Simulation summary

| Compound | Space group | Case | Functional | Remark | Result | measured |
|---|---|---|---|---|---|---|
| AgIn2 | I4/mmm | - | DFT-PBEsol | - | unit cell dimension a 3.150 Å; lattice parameter c 13.03 Å; mass density 8.673 g/cm^3; average distance from each atom to its closest neighbor 2.989 Å | - |
| cubic KCdF3 | - | pressurized to 1.5 GPa | DFT-r2SCAN | - | atomic volume 17 Å³ per atom | KCdF3 (Pnma) at ambient pressure: volume 16.13 Å³/atom (diffraction) |
| ScVBr6 | P-31m | ε_[1-100] = +2%, uniaxial | optB88-vdW | - | near-Fermi-level density of states (DOS, window half-width ≈ 0.2 eV) 0.736 states/eV per atom; spin polarisation in the vicinity of the Fermi level 100 %; maximum spin magnetic moment on a single atom 1.899 Bohr magnetons | - |
| TaNb2AsO10 | Pm | - | DFT-PBEsol | - | atomic volume 13 Å³ per atom | - |
| Pb2ZrTiO6 | P4mm | - | DFT-PBE | - | atomic volume 14 Å³ per atom | - |
| SnSb | Pmna | -3% biaxial strain in the (001) plane, other dimensions held | DFT-PBEsol | - | average in-plane stress (σxx + σyy)/2 (tensile > 0) -4.456 GPa | - |
| Ta7NbC8 | C2/m | +2% (001) biaxial strain, out-of-plane dimension fixed | r²SCAN+D3(BJ) | - | near-Fermi-level density of states (DOS, window half-width ≈ 0.4 eV) 0.324 states/eV per atom | - |
| Si5P6O25 | R-3 | +3.6% (0001) biaxial strain, out-of-plane dimension fixed | HSE06@PBE | - | theoretical smallest direct gap 7.030 eV | - |
| Bi2FeAlO6 | R3 | - | PBE0 | - | maximum spin magnetic moment on a single atom 4.195 Bohr magnetons | - |
| A-La2O3 | - | - | PBE+D3(BJ) | - | atomic volume 16 Å³ per atom | La2O3 (Ia-3): volume 18.62 Å³/atom (diffraction) |
| trigonal Se | P3221 | -4.5% uniaxial strain along [1-100], other dimensions held | PBE+D3(BJ) | without LO-TO splitting | top zone-centre optical mode 205 cm⁻¹ | unstrained Se (trigonal, P3121): highest zone-centre phonon 237 cm⁻¹ (A1 Raman) |
| RbTlMnO4 | P1 | - | PBE+U | - | unit cell dimension a 6.039 Å; lattice parameter b 6.069 Å; lattice parameter c 9.286 Å | - |
| Zn6S3Se2Te | P3m1 | - | DFT-PBE | - | mass density 4.697 g/cm^3; average distance from each atom to its closest neighbor 2.416 Å; unit cell dimension a 4.003 Å; lattice parameter c 19.72 Å; average distance from the Zn site to its 4 nearest neighbors 2.459 Å | - |
| MnCoNiPb | F-43m | - | DFT-r2SCAN | - | magnetic moment per atom 1.5 μB/atom | - |
| cubic perovskite CaSnO3 | Pm-3m | - | DFT-PBE | - | mass density 5.141 g/cm^3; average distance from each atom to its closest neighbor 2.197 Å; unit cell dimension a 4.057 Å; average distance from the Sn site to its 6 nearest neighbors 2.029 Å | a = 3.945 Å (diffraction); CaSnO3 (perovskite type, Pnma): density 5.572 g/cm³ (X-ray cell volume) |
| K8Te3Se | Pm-3m | - | DFT-PBE | doubtful | orientationally averaged effective hole mass (harmonic average) 7.274 m₀ | - |
| Pb4S2SeTe | Cmmm | +2% strain along [010], no Poisson relaxation | PET-OMat-S (machine-learned potential) | - | strain energy per atom 3.757 meV atom⁻¹; uniaxial stress (+ tensile, − compressive) 1.930 GPa | - |
| Ti8Si7Ge | P2/m | +2.4% strain along [100], no Poisson relaxation | DFT-PBE | doubtful | strain energy per atom 3.367 meV atom⁻¹ | - |
| CdBr2 | - | sheet, biaxial in-plane strain ε = -0.75% | DFT-PBEsol | - | ionization potential (IP) 7.1 eV | - |
| Ge11C | P3m1 | (0001) biaxial strain, ε = +0.8% | SCAN | - | theoretical bandgap energy 0.0 eV | - |
| SnGe | P63/mmc | - | DFT-PBE | - | ΔEf 0.2 eV/atom | - |
| TlInV2O6 | R-3 | R-3 ordering, 100% unlike pairs | PET-OMat-S (machine-learned potential) | - | Voigt–Reuss–Hill shear modulus 8.06 GPa; Young's modulus (Voigt–Reuss–Hill average) 17.66 GPa; maximum phonon frequency at Γ (simulation cell) 920.8 cm⁻¹; energy relative to the ordered R3 structure 11.65 meV atom⁻¹ | - |
| MgScGaO4 | R3m | - | MACE-MPA-0+D3(BJ) (machine-learned potential) | - | Voigt–Reuss–Hill shear modulus 64.60 GPa; Young's modulus (Voigt–Reuss–Hill average) 170.9 GPa; C11 253.6 GPa; C12 134.5 GPa; C13 109.7 GPa; C33 237.7 GPa | - |
| SnPbGe2 | R3m | -0.5% uniaxial strain along [0001] | revPBE | - | theoretical bandgap energy 0.0 eV | - |
| Ba2ZrPbO6 | P4/mmm | +3% biaxial strain in the (001) plane | PET-OMAD-S+D3(BJ) (machine-learned potential) | - | strain energy per atom 23.47 meV atom⁻¹; average in-plane stress (σxx + σyy)/2 (tensile > 0) 7.913 GPa | - |
| HfZr3N4 | Pm-3m | - | DFT-PBE | - | atomic volume 12 Å³ per atom | - |
| alpha-BiFeO3 | - | - | DFT-PBE | - | maximum spin magnetic moment on a single atom 3.464 Bohr magnetons | ordered moment 3.8 μB (for Fe, approximate) |
| Al2CS | R3m | -3% biaxial strain in the (0001) plane, other dimensions held | DFT-PBE | without LO-TO splitting | top zone-centre optical mode 739 cm⁻¹ | - |
| stannite-type Cu2ZnGeTe4 | - | (001) biaxial strain, ε = +1% | DFT-r2SCAN | - | unit cell dimension a 6.086 Å; lattice parameter c 11.85 Å; mass density 5.869 g/cm^3; average distance from each atom to its closest neighbor 2.587 Å; distance from zinc to the closest atom in its first coordination shell 2.678 Å; longest Zn–X distance (X = first-shell neighbor) 2.678 Å | unstrained Cu2ZnGeTe4 (I-42m): a = 5.999 Å (reported as stannite, Cu/Zn disorder likely, X-ray diffraction); unstrained Cu2ZnGeTe4 (stannite, I-42m): density 6.067 g/cm³ (300 K, X-ray) |
| WMo | Cmmm | +2% (001) biaxial strain, out-of-plane dimension fixed | DFT (LDA) | doubtful: the k-mesh, or the interpolation on it, may be too coarse | near-Fermi-level density of states (DOS, window half-width ≈ 0.2 eV) 0.557 states/eV per atom | - |
| Cr3Si | Fm-3m | - | SevenNet-l3i5 (machine-learned potential) | - | ΔEf -0.3 eV/atom | Cr3Si (Pm-3n): formation enthalpy -30 kcal/mol (298 K) |
| GdBi2O4I | P4/mmm | pressurized to 6 GPa | DFT-PBEsol | - | relative volume change -7.309 % | - |